* ReTeS (F-43m): HSE06 theoretical band gap 0.61 eV
* PtPo7O16 (#15): HSE06 theoretical band gap 2.86 eV
* SiF (P-3m1): r2SCAN+rVV10 theoretical band gap 0.54 eV
* Bi2CaO6 (#162): r2SCAN+rVV10 theoretical band gap 1.60 eV
* Co5Si9P (#82): r2SCAN theoretical band gap 0.00 eV
* NaInSb2 (P-421m): r2SCAN+rVV10 theoretical band gap 0.48 eV
* Mg2SnGeN4 (I-4): HSE06 theoretical band gap 2.96 eV
* InS (R3m): TASK theoretical band gap 2.13 eV [lab value: InS (Pnnm): band gap = 1.9 eV (single crystal, 300 K, optical measurements)]
* Pb2Ag3Si3P6 (#217): HSE06 theoretical band gap 0.91 eV
* Al3AgCs2Te6 (#15): HSE06 theoretical band gap 2.54 eV
* Al5Sc3O12 (#230): HSE06 theoretical band gap 5.88 eV
* GdBa2SbO6 (#225): HSE06 theoretical band gap 5.63 eV [lab value: band gap = 4.46 eV (UV-Vis reflectance)]
* Ti2GdNaO6 (#63): HSE06 theoretical band gap 3.74 eV
* MgH2 (P-3m1): HSE06 theoretical band gap 5.12 eV
* Zr4O9 (#1): HSE06 theoretical band gap 5.07 eV
* BP (P63mc): DD-r2SCANH theoretical band gap 2.12 eV [lab value: BP (zinc blende, F-43m): band gap = 2.0 eV]
* BeGa4Se7 (P1): HSEsol theoretical band gap 2.13 eV
* V4CaO11 (#63): r2SCAN theoretical band gap 2.52 eV
* CuLuPbSe2S (#62): HSE06 theoretical band gap 2.04 eV
* HfYN2 (#59): r2SCAN theoretical band gap 0.00 eV
* CuSe (#194): HSE06+D3 theoretical band gap 0.00 eV
* hexagonal tungsten bronze-type AlF3: DD-r2SCANH theoretical band gap 15.07 eV [lab value: AlF3 (R-3c): band gap = 11.0 eV (approximate value)]
* KCu3S2 (P-3m1): HSE06 theoretical band gap 2.23 eV [lab value: KCu3S2 (C2/m): band gap = 1.46 eV (powder, UV-vis absorption)]
* Pd2B2O5 (#51): r2SCAN theoretical band gap 0.81 eV
* CdP2 (#20): HSEsol theoretical band gap 2.11 eV [lab value: CdP2 (P43212): band gap = 2.02 eV (single crystal, 293 K)]
* PtSi2 (#123): r2SCAN theoretical band gap 0.00 eV
* Ba2In3GaP4 (P3m1): HSE06 theoretical band gap 0.59 eV
* BaSr3Sc2Ga2O10 (Ama2): DD-RSH-CAM with spin-orbit coupling theoretical band gap 5.62 eV
* AlN (#156): DD-RSH-CAM theoretical band gap 5.15 eV [lab value: AlN (2H, P63mc): band gap = 6.2 eV (300 K)]
* Al4ScLa9S21 (#146): r2SCAN theoretical band gap 2.66 eV
* SiTe (#36): HSE06 with spin-orbit coupling theoretical band gap 0.91 eV [lab value: SiTe (amorphous): optical gap = 1.24 eV (mobility edge to mobility edge transition, pump-probe reflectivity)]
* ScRbS2 (#166): HSE06 theoretical band gap 2.81 eV